First-principles data

Sr substituting for Ca in CaPdF4 in I4/mcm (1 in 4) was studied in HSE06 (remark: doubtful), where its calculated max. energy gap near E_F equals 3.432 eV.
A Si_{As} center (site 2 of 3) in Al4As3P in P3m1 (1 in 12) was studied in r²SCAN0, where its calculated max. energy gap near E_F equals 2.112 eV and its calculated ε(lowest unoccupied) − ε(highest occupied) equals 0.000 eV.
Al substituting for Hg (site 2 of 2) in HgZn3Se4 in Cm (16.7% Al) was studied in PBEsol, where its calculated max. energy gap near E_F equals 0.573 eV and its calculated ε(lowest unoccupied) − ε(highest occupied) equals 0.000 eV.
A Mg_{Cu} center in tetragonal copper cadmium germanium selenide (1 in 8) was studied in PBEsol, where its calculated max. energy gap near E_F equals 0.367 eV and its calculated ε(lowest unoccupied) − ε(highest occupied) equals 0.000 eV. As measured, undoped Cu2CdGeSe4 (tetragonal stannite, I-42m) has a band gap of 1.2 eV (single crystal, 300 K, optical absorption).
Within HSE06, a neutral Cl vacancy in Tl3SCl in C2/m (30-atom cell) is found to have a calculated max. energy gap near E_F of 0.550 eV and a calculated ε(lowest unoccupied) − ε(highest occupied) of 0.000 eV.
A Be_{B} center in BS4SrY in P2_1/m (1 in 4) was studied in HSE06, where its calculated max. energy gap near E_F equals 2.243 eV and its calculated ε(lowest unoccupied) − ε(highest occupied) equals 0.000 eV.
Within HSE06, a neutral Cd_{Sc} center in CdO8Sc4Zn in F-43m (28-atom cell) is found to have a calculated max. energy gap near E_F of 3.500 eV, a total spin magnetic moment of the cell of 1 Bohr magnetons and a highest spin magnetic moment among all atomic sites of 0.170 Bohr magnetons.
N substituting for S (3-fold site) in CoS2Cl2 in C2/m (1 in 12) was studied in vdW-DF2, where its calculated max. energy gap near E_F equals 0.349 eV and its calculated ε(lowest unoccupied) − ε(highest occupied) equals 0.000 eV.
An In_{Ge} center in magnesium orthogermanate in Fd-3m (1 in 8) was studied in r²SCAN+D3(BJ)-ATM, where its calculated max. energy gap near E_F equals 3.975 eV and its calculated ε(lowest unoccupied) − ε(highest occupied) equals 0.000 eV. Experiment gives Mg2GeO4 (spinel, Fd-3m) an optical gap of 5.1 eV (film, spectroscopic ellipsometry).
A Sb_{Te} center in InNaSeTe in Cc (1 in 8) was studied in HSE06 (remark: doubtful), where its calculated max. energy gap near E_F equals 1.170 eV.
Within DD-r²SCANH, Cd3MgSTe3 in R3m is found to have a calculated max. energy gap near E_F of 1.737 eV and a calculated ε(lowest unoccupied) − ε(highest occupied) of 1.737 eV.
A neutral V_{Se} center in a sheet of mercuric selenide (32-atom cell) was studied in PBEsol, where its calculated max. energy gap near E_F equals 1.050 eV and its calculated ε(lowest unoccupied) − ε(highest occupied) equals 1.050 eV.